Calculated properties

orthorhombic vanadium(II) fluoride (VF₂) (Pnma) by r²SCAN -> bulk modulus 41 GPa
triclinic Tl₂NbV₅O₁₆ (P1̄) by r²SCAN (remark: with most of the surface rearranged) -> elongation of the equilibrium shape 1.21, flatness of the equilibrium shape 1.1
Sc6UN8 (Fm-3m) by r²SCAN -> formation energy -1.88 eV per atom
orthorhombic Li₄Ba₆Sr₆Ag₂Sc₆Hf₃O₂₄Te₆ (Immm) by r²SCAN -> shear modulus 58 GPa, Young's modulus 143 GPa
cubic Ni₂CuAl(210) (Fm3̄m) by r²SCAN -> work function 4.52 eV
monoclinic strontium sulfate (SrSO₄) (P2₁/c) by HSE06 -> volume 13.1 Å³ per atom; vs observed: SrSO4 (Pnma): volume = 12.79 Å³/atom (diffraction)
trigonal TiRu₂OsAl₂ (P3̄m1) by r²SCAN -> shear modulus 115 GPa, Young's modulus 297 GPa
tetragonal Rb₂BaSn₂O₆ (I4/mmm) by r²SCAN -> formation energy -1.94 eV per atom
cubic Rb₂AgFeF₆ (Fm3̄m) by r²SCAN+U -> magnetic moment 0.00 μB per atom
chalcopyrite In₀.₅Ga₀.₅P (I4̄2d) by r²SCAN -> binding energy of a hydrogen-like donor 9.6 meV, orbital radius of a hydrogen-like donor 61.2 Å, static permittivity that screens a point charge 12.2
orthorhombic rubidium metasilicate (Rb₂SiO₃) (Cmce) by r²SCAN -> formation energy -2.48 eV per atom; vs observed: Rb2SiO3 (phase not stated): formation enthalpy = -365.1 kcal/mol (298 K)
Fr2O (Pnma) by HSE06 -> computed band gap 1.87 eV
tetragonal Ba₂Gd₇Sb₅Te₄ (I4/mmm) by r²SCAN -> density 6.92 g/cm³, energy above competing phases 90 meV/atom, cohesive energy 4.51 eV/atom, states at Fermi level 0.33 per eV per atom
tetragonal vanadium pentafluoride (VF₅) (P4̄) by r²SCAN+rVV10 -> formation energy -2.92 eV per atom; vs observed: VF5 (orthorhombic, Pnma): formation enthalpy = -1481 kJ/mol
hexagonal RbTi₂W₃N₆ (P6̄m2) by r²SCAN -> volume 10.9 Å³ per atom
tetragonal Ca₂MnAsN (P4/mmm) by HSE06 -> computed band gap 0.65 eV
triclinic Tl₄SiCS₆ (P1̄) by evGW0 -> computed band gap 2.78 eV
hexagonal Ta₃Cr₂Si₃B (P6₃/mcm) by r²SCAN -> density 10.26 g/cm³, energy above competing phases -14 meV/atom, cohesive energy 6.23 eV/atom, states at Fermi level 0.55 per eV per atom
rhombohedral Sc₆HfB₈N₂Cl (R3m) by r²SCAN -> shear modulus 158 GPa, Young's modulus 363 GPa
tetragonal In₄Al₅As₉ (I4̄m2) by r²SCAN -> computed band gap 1.30 eV
monoclinic VO(NO₃)₃ (P2₁/c) by HSE06 -> computed band gap 4.77 eV
monoclinic SrMn₄(PO₄)₆ (C2) by r²SCAN+U -> formation energy -2.25 eV per atom
YSiTe3 (P-1) by r²SCAN -> computed band gap 1.73 eV
Sc2Hf4Re9Al3 (R-3m) by r²SCAN -> bulk modulus 220 GPa
rhombohedral bismuth monoselenide (BiSe) (R3m) by r²SCAN+D4 -> density 8.02 g/cm³, energy above competing phases 57 meV/atom, states at Fermi level 0.28 per eV per atom; vs observed: BiSe (P-3m1): density = 7.98 g/cm³
rhombohedral MnAuS₂ (R3̄m), elements: metals by r²SCAN -> energy of the cheapest swap of two unlike atoms 1.73 eV
rhombohedral Zn₃B₂N₄(0001) (R3̄m) by r²SCAN -> ionization energy 5.17 eV
LuInZr2N2 (P63/mmc), (20-21) surface by r²SCAN -> surface energy 1.56 J/m²
zinc-blende boron nitride by r²SCANh -> volume 5.8 Å³ per atom; vs observed: volume = 5.91 Å³/atom (diffraction)
Hf4Ti2TlPbB10 (Pmn21) by r²SCAN -> volume 11.8 Å³ per atom
monoclinic NaLiPtCuSn₂ (P2₁/c) by r²SCAN -> formation energy -0.33 eV per atom
cubic Li₇CuCo₈C₃₂O₃₂ (P4̄3m) by r²SCAN -> volume 17.3 Å³ per atom